CeNi (No. 63), +1% uniaxial strain along [010] by DFT-r2SCAN => lattice constant a 3.524 Å, lattice constant b 11.00 Å, lattice constant c 4.151 Å, density 8.205 g/cm³, mean distance to the nearest neighbour 2.752 Å, shortest distance from Ce to its first shell of neighbours 2.788 Å; vs experiment: CeNi (Cmcm): a = 3.77, b = 10.46, c = 4.37 Å (295 K, on the paper's own axes)
TaIr3 (I4/mmm) by DFT-PBEsol => lattice constant a 3.886 Å, lattice constant c 15.56 Å, density 21.41 g/cm³, mean distance to the nearest neighbour 2.736 Å; vs experiment: TaIr3 (Pm-3m): density = 20.6 g/cm³ (approximate)
Li2HCl (No. 166), +2% biaxial strain in the (0001) plane by DFT-PBEsol => lattice constant a 3.401 Å, lattice constant c 15.85 Å, density 1.579 g/cm³, mean distance to the nearest neighbour 2.324 Å, shortest distance from Li to its first shell of neighbours 2.277 Å, longest distance from Li to its first shell of neighbours 2.465 Å
LiVC2O6 (No. 148) by DFT-r2SCAN => lattice constant a 4.618 Å, lattice constant c 14.91 Å, density 3.218 g/cm³, mean distance to the nearest neighbour 1.446 Å
Hf4AuGeC2 (No. 187), +3% biaxial strain in the (0001) plane by DFT-r2SCAN => lattice constant a 3.392 Å, lattice constant c 13.42 Å, density 12.52 g/cm³, mean distance to the nearest neighbour 2.456 Å, shortest distance from C to its first shell of neighbours 2.304 Å, longest distance from C to its first shell of neighbours 2.339 Å
Nb2AlC MAX phase by DFT-r2SCAN => lattice constant a 3.102 Å, lattice constant c 13.94 Å, density 6.427 g/cm³, mean distance to the nearest neighbour 2.354 Å; vs experiment: a = 3.1, c = 13.8 Å (MAX phase), density = 6.34 g/cm³ (polycrystal)
Pt3TiTeSe7 (No. 8), +1.6% biaxial strain in the (001) plane by r²SCAN+D3(BJ) => lattice constant a 11.80 Å, lattice constant b 7.508 Å, lattice constant c 8.375 Å, density 7.867 g/cm³, mean distance to the nearest neighbour 2.499 Å, shortest distance from Te to its first shell of neighbours 2.647 Å
ZrTaCoSi2 (No. 119) by DFT-PBEsol => lattice constant a 3.768 Å, lattice constant c 10.94 Å, density 8.279 g/cm³, mean distance to the nearest neighbour 2.485 Å
Cd2Mg3S3Se2 (Imm2), +0.8% biaxial strain in the (010) plane by DFT-r2SCAN => lattice constant a 4.177 Å, lattice constant b 4.127 Å, lattice constant c 29.28 Å, density 3.631 g/cm³, mean distance to the nearest neighbour 2.507 Å, shortest distance from Cd to its first shell of neighbours 2.562 Å
Ti6CO2 (P-31m) by DFT-r2SCAN => lattice constant a 5.183 Å, lattice constant c 4.784 Å, density 4.941 g/cm³, mean distance to the nearest neighbour 2.096 Å
H4CuO2Cl2 (Pmna), at 2.5 GPa by r²SCAN+D3(BJ) => lattice constant a 7.805 Å, lattice constant b 3.570 Å, lattice constant c 7.010 Å, density 2.898 g/cm³, mean distance to the nearest neighbour 1.324 Å, shortest distance from Cl to its first shell of neighbours 2.061 Å; vs experiment: H4CuO2Cl2 (eriochalcite, Pmna) at ambient pressure: density = 2.47 g/cm³ (synthetic); H4CuO2Cl2 (Pmna): a = 8.04, b = 3.724, c = 7.359 Å (100 K, diffraction, on the paper's own axes)
Zn2CrS4 (Fmm2) by rev-vdW-DF2 => lattice constant a 7.967 Å, lattice constant b 7.968 Å, lattice constant c 9.592 Å, density 3.392 g/cm³, mean distance to the nearest neighbour 2.245 Å